{"formula": "hexagonal Ta2Hf", "sg": "#187", "xc": "SCAN", "average volume per atom [Å^3/atom]": 19}
{"formula": "tetragonal In3AuTa4", "sg": "#123", "xc": "DFT (PBEsol)", "average volume per atom [Å^3/atom]": 18}
{"formula": "tetragonal lithium metaborate", "lab value": "LiBO2 (P21/c): volume 9.26 Å³/atom (diffraction)", "xc": "DFT (PBEsol)", "average volume per atom [Å^3/atom]": 7}
{"formula": "trigonal Co2BaO6", "sg": "#162", "xc": "mBEEF", "average volume per atom [Å^3/atom]": 13}
{"formula": "rhombohedral Al5In3P6As2", "sg": "#160", "xc": "PET-MAD-S 1.6 (machine-learned potential)", "average volume per atom [Å^3/atom]": 23}
{"formula": "rhombohedral Zn3CaBa2O3S3", "sg": "#146", "case": "-3% biaxial strain in the (0001) plane", "xc": "MS1", "average volume per atom [Å^3/atom]": 19}
{"formula": "L12 Rh3Ti", "case": "+1.5% uniaxial strain along [001]", "lab value": "unstrained Rh3Ti (Pm-3m): volume 13.96 Å³/atom (diffraction)", "xc": "optB88-vdW", "average volume per atom [Å^3/atom]": 14}
{"formula": "cubic zinc telluride", "lab value": "volume 28.08 Å³/atom (diffraction)", "xc": "bond-order (force field)", "average volume per atom [Å^3/atom]": 27}